[WC] MgZnO₂ [P3m1]: shear modulus (Hill average) = 36.15 GPa, Young's modulus (Hill average) = 99.30 GPa, energy relative to the Pmn21 structure = -33.70 meV/atom
[HSE06+D3(BJ)] B₃Sb₂As [Imm2], +0.75% biaxial strain in the (001) plane: theoretical smallest direct gap = 1.922 eV
[revPBE] trigonal BaSi₂: volume = 26.3 Å³ per atom [expt.: volume = 25.20 Å³/atom (diffraction)]
[PBE+D3(BJ)] CdSnO₂ [P4/nmm]: volume = 16.2 Å³ per atom
[r2SCAN] ZrTiTa₂Si₂ [Amm2], at 12 GPa: lattice constant a = 4.354 Å, lattice constant b = 3.597 Å, lattice constant c = 12.08 Å, density = 9.776 g/cm³, mean distance to the nearest neighbour = 2.565 Å, shortest distance from Si to its first shell of neighbours = 2.513 Å
[PET-OMat-S (machine-learned potential)] Zr₂CrB₂ [P4/mbm], +1% biaxial strain in the (001) plane (remark: not the ground state): volume = 13.3 Å³ per atom
[PBEsol] MnFe₃ [Pmm2], -0.8% biaxial strain in the (010) plane: volume = 9.8 Å³ per atom
[PBEsol] ReO3-type WO₃, +1% biaxial strain in the (110) plane (remark: without LO-TO splitting): top optical phonon = 585 cm⁻¹
[PBEsol] Al₄TeSeP₂ [Fmm2]: volume = 20.8 Å³ per atom
[PBEsol] alpha-Ga: lattice constant a = 4.498 Å, lattice constant b = 7.646 Å, lattice constant c = 4.512 Å, density = 5.970 g/cm³, mean distance to the nearest neighbour = 2.495 Å, shortest distance from Ga to its first shell of neighbours = 2.495 Å [expt.: a = 4.523, b = 7.661, c = 4.524 Å (diffraction, on the paper's own axes), density = 5.91 g/cm³ (alpha (A11))]
[PBE] Mn₄GaAlB₄ [C2/m]: lattice constant a = 5.790 Å, lattice constant b = 5.673 Å, lattice constant c = 5.762 Å, density = 6.522 g/cm³, mean distance to the nearest neighbour = 2.006 Å, β of the conventional cell = 104.6 °
[LDA] Mg4ZnO5 [Immm] (remark: doubtful): hole mass (harmonic mean over directions) = 2.060 m_e